{"compound": "ordered InP0.5As0.5", "space_group": "R3m, No. 160", "system": "under biaxial strain of +2.4% in the (11-20) plane", "method": "PBE", "mean atomic volume [Å3/atom]": 28.9}
{"compound": "Ni", "space_group": "Fm-3m", "method": "LDA", "mean atomic volume [Å3/atom]": 10.0, "expt.": "volume = 10.94 Å³/atom (diffraction)"}
{"compound": "δ′-Ti2N", "space_group": "I41/amd", "system": "-1.6% biaxial strain in the (001) plane", "method": "PET-MAD-S 1.6 (machine-learned potential)", "mean atomic volume [Å3/atom]": 12.3, "expt.": "unstrained Ti2N (I41/amd): volume = 12.58 Å³/atom (diffraction)"}
{"compound": "Pb2TiTaO6", "space_group": "P4/mmm, No. 123", "method": "PBEsol", "mean atomic volume [Å3/atom]": 12.6}
{"compound": "ScInAl2N4", "space_group": "I-4, No. 82", "method": "r2SCAN", "mean atomic volume [Å3/atom]": 12.5}
{"compound": "hcp Cu", "space_group": "P63/mmc", "method": "LDA", "mean atomic volume [Å3/atom]": 11.0, "expt.": "Cu (Fm-3m): volume = 11.81 Å³/atom (diffraction)"}
{"compound": "cubic perovskite lanthanum aluminate", "method": "BLYP+D4", "mean atomic volume [Å3/atom]": 11.0, "expt.": "volume = 11.11 Å³/atom (diffraction)"}
{"compound": "hexagonal CaLi2", "method": "r2SCAN", "mean atomic volume [Å3/atom]": 28.5, "expt.": "volume = 28.97 Å³/atom (diffraction)"}